Crystal & Space group & Case & Method & Result & experiment \\
\hline
SiSe2 & P42/mnm & - & PBEsol & mass density 4.923 g/cm^3; nearest-neighbor distance averaged over all atoms 2.415 Å; cell length a 5.909 Å; cell length c 3.594 Å; mean distance between the selenium site and the 3 closest atoms 2.465 Å & SiSe2 (Ibam): density = 3.65 g/cm³ \\
LaYAl2O6 & #156 & - & HSE06 & theoretical smallest valence-to-conduction band gap at the same k-point 4.292 eV & - \\
YTaC2 & #166 & - & PBEsol & heat of formation -0.57 eV per atom & - \\
WNb2VO8 & #6 & +3% uniaxial strain parallel to [100] & PBE & theoretical energy band gap 0.00 eV & - \\
ordered W0.75Mo0.25S2 & #187 & - & LDA & theoretical smallest valence-to-conduction band gap at the same k-point 1.509 eV & W0.75Mo0.25S2 (alloy, P63/mmc): band gap = 2.27 eV (1 layer, 300 K, scanning tunnelling spectroscopy) \\
ordered MoSe0.25Te1.75 & #6 & - & GLLB-SC & reciprocal of the direction-averaged inverse hole effective mass 1.902 m₀ & - \\
HfTe5 & #63 & - & PBE+rVV10L & theoretical energy band gap 0.00 eV & band gap = 0.03 eV (single crystal, 185 K, ARPES) \\
CoAgCu2 & #3 & - & PBEsol & heat of formation 0.26 eV per atom & - \\
ordered RuGe0.25Si0.75 & #146 & -4.5% equibiaxial strain in (0001) & PBEsol & strain energy Es 81.52 meV per atom; mean in-plane stress σ∥ (positive = tensile) -22.39 GPa & - \\
Sn3S2Se4 & #146 & - & LDA (VWN) & reciprocal of the direction-averaged inverse hole effective mass 0.604 m₀ & - \\
YCo4B & #191 & - & optB88-vdW & net magnetization 0.55 μ_B/atom & saturation moment per atom = 0.442 μB (CeCo4B type, 4.2 K) \\
MoCrO6 & #38 & - & r2SCAN+rVV10 & mass density 3.661 g/cm^3; nearest-neighbor distance averaged over all atoms 1.688 Å; cell length a 6.877 Å; lattice constant b 5.687 Å; cell length c 5.659 Å; mean distance between the molybdenum site and the 6 closest atoms 1.972 Å & - \\
Sc5YN6 & #12 & - & PBEsol & mean atomic volume 11.7 Å³/atom & - \\
scheelite-type NaO4I & #88 & +3% (001) biaxial strain, out-of-plane dimension fixed & PBE & lowest q = 0 optical phonon frequency ν_opt (minus sign if imaginary) 71.17 1/cm; average electronic part of the relative permittivity 2.958; static refractive index n(0) averaged over directions 1.720 & unstrained NaO4I (I41/a): refractive index = 1.743 (powder, at 589 nm, along c, grain immersion in white light) \\
SnGeSiN4 & #6 & - & PET-OMat-S (machine-learned potential) & arithmetic mean of the Voigt and Reuss shear moduli 51.33 GPa; Hill-averaged Young's modulus 137.8 GPa; ν_VRH 0.342; calculated Vickers hardness (empirical relation) 7.750 GPa; polycrystalline P-wave velocity 6.598 km s⁻¹; transverse sound velocity vt of the polycrystalline aggregate 3.232 km s⁻¹ & - \\
B3 AlAs & - & - & PBE+D3(BJ) & theoretical smallest valence-to-conduction band gap at the same k-point 2.055 eV & smallest direct gap = 3.1 eV (0 K, at zone centre) \\